Calculated properties

MgScSe2I in I-4m2, at 1.5 GPa | r2SCAN meta-GGA | lattice constant a: 4.243 Å | lattice constant c: 15.94 Å | density: 4.099 g/cm³ | mean distance to the nearest neighbour: 2.645 Å | shortest distance from Mg to its first shell of neighbours: 2.561 Å | longest distance from Mg to its first shell of neighbours: 2.561 Å
ordered Sc0.5Ga0.5N in P3m1, no. 156 | DFT (PBE) | calculated band gap: 2.08 eV
GaMo6Sb in Pm-3, no. 200 | DFT (PBE) | density of states within about 0.2 eV of the Fermi level: 0.514 states/eV per atom
Pb3ZnS2Se2 in P3m1 | DFT (PBEsol) | energy of formation: -0.39 eV per atom
ordered ZnTe0.5S0.25Se0.25 in Amm2, no. 38, at p = 6 GPa | PBE+D4+SOC | mean electron mass: 0.15 electron masses
ordered Si0.5Ge0.5 in I-4m2, no. 119 | DFT (PBE) | volume: 17.3 Å³ per atom
CSi in Pmma, no. 51, at p = 2 GPa | GFN1-xTB (tight binding) (remark: doubtful: it relaxed to a cell whose proportions differ from the given one's by over 8%) | volume: 11.4 Å³ per atom [measured: CSi (R3m) at ambient pressure: volume = 10.33 Å³/atom (diffraction)]
MoS4Sn in Cmmm, no. 65, same cell size and shape as VSnS4 | DFT (PBEsol) | net moment: 0.13 μB per atom
ZrTi4N5 in R-3m | MACE-MPA-0 (machine-learned potential) | bulk modulus: 253 GPa
Li4O4Sn in P-1, no. 2 | DFT (PBE) (remark: doubtful) | hole mass (harmonic mean over directions): 2.117 m_e
tetragonal BiFeO3, +0.8% biaxial strain parallel to (001) | mBJ | net moment: 0.00 μB per atom [measured: BiFeO3 (perovskite): saturation moment per atom = 0.01 μB (in a saturating field, 5 K, weak ferromagnetism of canted antiferromagnet, epitaxial film, SQUID magnetometry)]
AlCoPtTi in P4mm, no. 99 | DFT (PBEsol) | lowest optical phonon at the zone centre (negative if imaginary): 131.9 cm⁻¹
cubic Cl2Sr, -2% biaxial strain parallel to (001) | DFT (PBEsol) | volume: 26.7 Å³ per atom [measured: unstrained Cl2Sr (Fm-3m): volume = 28.30 Å³/atom (diffraction)]
CrPZr in Pnma, no. 62 | DFT (PBE) | energy of formation: -0.95 eV per atom
LuNaO2 in I4_1/amd, no. 141, +1.5% biaxial strain parallel to (001) | DFT (PBE) | strain normal to the (001) plane: -1.387 %
Co3Pd in R-3m, no. 166, -0.75% biaxial strain parallel to (0001) | PET-OMat-S (machine-learned potential) | volume: 12.0 Å³ per atom
Lu3Ni4Sb4Y in P-43m, no. 215, at p = 3 GPa | r²SCAN+rVV10 | volume: 19.6 Å³ per atom
CdN2Si in P-6m2, no. 187, same cell size and shape as ZnSiN2 | PBE+D3(BJ) | density of states within about 0.2 eV of the Fermi level: 0.341 states/eV per atom | mean Fermi velocity: 5.627 10⁵ m/s
TlAlSe2 in I4/mcm, +1.5% biaxial strain in the (100) plane | PET-MAD-S 1.6 (machine-learned potential) | volume: 27.0 Å³ per atom
GeMgN2 in R3m, no. 160 | r2SCAN meta-GGA | volume: 12.0 Å³ per atom
Cl3KSr in P4/mbm, no. 127 | DFT (PBE) | bulk modulus: 21 GPa
antiperovskite Fe3GaN, ferromagnetic | DFT (PBE) | energy of formation: -0.18 eV per atom
O4SiTe in Cmmm, no. 65, at p = 20 GPa | DFT (PBE) | volume: 10.3 Å³ per atom
ordered Ta0.5Nb0.5W2.5Mo0.5 in R3m, no. 160, -1.6% biaxial strain parallel to (0001) | r2SCAN meta-GGA | volume: 16.1 Å³ per atom